DFT results

compound; symmetry; system; experiment; functional; remark; result
Mn2Fe3Tl4; P-3m1, no. 164; at 12 GPa; -; PBEsol; -; magnetic moment per atom 1.40 Bohr magnetons per atom
CuBi2F8; C2/m, no. 12; -; -; SevenNet-l3i5 (machine-learned potential); -; average volume per atom 15.4 Å3/atom
PbZn4Se5; I-4m2; -; -; PBEsol; doubtful; directionally averaged hole effective mass (harmonic mean) 0.248 m₀
TiTa4Co5; P4/mmm; -; -; PBEsol; -; K0 236 GPa
NbInF3; Pm-3m, no. 221; -; -; MACE-MPA-0 (machine-learned potential); -; "arithmetic mean of the Voigt and Reuss shear moduli 13.80 GPa; polycrystalline Young's modulus (Hill) 38.32 GPa; single-crystal elastic constant C11 130.6 GPa; single-crystal elastic constant C12 20.51 GPa; single-crystal elastic constant C44 2.52 GPa; highest zone-center phonon frequency of the computed cell 450.4 cm⁻¹"
SrTaNO2; Pmc21, no. 26; +2% uniaxial strain along [010]; -; PBEsol; -; "median of the optical transition energies 5.584 eV; strain energy 3.682 meV/atom; σ (uniaxial, tension positive) 4.524 GPa"
Zn3InAlS6; R3, no. 146; -; -; GW (G0W0@HSE06); -; computed direct band gap 3.743 eV
Zr5Tl; Cmmm, no. 65; +1.6% biaxial strain in the (010) plane; -; r2SCAN; -; computed electronic band gap 0.00 eV
Li2SrSe2; P-3m1, no. 164; -; -; MACE-MPA-0+D3(BJ) (machine-learned potential); -; K0 42 GPa
LaNi2AsN; Cmcm, no. 63; -; -; WC; -; D(E) averaged from about 0.2 eV below to about 0.2 eV above EF 0.715 states/eV per atom
Fe2Si; P-3m1; -0.5% biaxial strain in the (0001) plane; -; r2SCAN; -; magnetic moment per atom 0.68 Bohr magnetons per atom
orthorhombic BaSi2; -; at 4 GPa; BaSi2 (Pnma): smallest direct gap = 1.39 eV (film, 500 nm, 295 K, direct absorption edge from photocurrent spectrum); HSE06; -; computed direct band gap 1.248 eV